Task: estimate the HSE06@PBE result for lithium zirconium nitride [P-3m1] (ε_[11-20] = +1%, uniaxial).
Answer: computed band gap 2.93 eV

Task: estimate the PBEsol result for LuCu2Si2 [I4/mmm].
Answer: bulk modulus 131 GPa

Task: estimate the r2SCAN result for hexagonal Na3Sb [P63/mmc].
Answer: V/N 29.1 Å³ per atom
Experimentally, it has a volume of 29.48 Å³/atom (diffraction).

Q: What does LDA give for ordered SrMo0.5W0.5O4 [I-4]?
A: The energy relative to the composition-weighted average of SrMoO4 and SrWO4 in their I41/a forms is 0.192 meV per atom.

Q: What does PBEsol give for MoCoAgCu [F-43m]?
A: The bulk modulus is 204 GPa.

Task: estimate the LDA result for magnesium cyanamide [R-3m] (remark: without LO-TO splitting).
Answer: highest Γ-point phonon frequency 2184 cm^-1

Q: What does PBEsol give for alpha-scandium (uniaxial strain ∥ [0001]: -4.5%, transverse dimensions constant) (remark: without LO-TO splitting)?
A: The highest Γ-point phonon frequency is 274 cm^-1.
When unstrained Sc (P63/mmc) is measured, the highest zone-centre phonon is 230.5 cm⁻¹ (inelastic neutron scattering).

Task: estimate the PBE result for AlBP2 [P-4m2] (-0.75% (110) biaxial strain).
Answer: strain-induced change in total energy 1.215 meV per atom and average in-plane stress (tensile positive) -1.596 GPa

Q: What does PBEsol give for LiAg7 [Fm-3m]?
A: The electrical resistivity at 300 K is 2.7 μΩ·cm.

Q: What does PBEsol give for ordered ZnTe0.5Se0.5 [P-4m2]?
A: The ρ_calc is 5.576 g/cc, the ⟨dNN⟩ is 2.507 Å, the average distance d_avg from Se to the 4 nearest atoms is 2.476 Å and the average distance d_avg from Te to the 4 nearest atoms is 2.600 Å.

Q: What does PET-OMAD-S (machine-learned potential) give for MoTaW2 [P4/mmm] (remark: without LO-TO splitting)?
A: The highest Γ-point phonon frequency is 228 cm^-1.

Task: estimate the PBEsol result for platinum(II) sulfide [P4_2/mmc] (under 16 GPa pressure).
Answer: wavenumber of the lowest-lying optical phonon at the Brillouin zone centre (negative if imaginary) 106.5 cm^-1

Q: What does r2SCAN give for TiWAlC [P-6m2]?
A: The V/N is 13.3 Å³ per atom.

Task: estimate the r2SCAN result for hexagonal close-packed titanium (+1.6% (0001) biaxial strain).
Answer: computed band gap 0.00 eV
Experiment gives unstrained Ti (P63/mmc) a band gap of 0 eV (a metal, no gap).

Task: estimate the PBEsol result for ordered Ta0.5Nb0.5Al [Fm-3m] (remark: doubtful: the cell is unstable against strain in DFT).
Answer: elastic modulus C11 7.19 GPa, elastic modulus C12 231.3 GPa and elastic modulus C44 52.47 GPa

Q: What does HSE06@PBE give for NaTaN2 [R-3m] ((11-20) in-plane biaxial strain of -2.4%, no out-of-plane cell relaxation)?
A: The computed min. direct gap is 3.010 eV.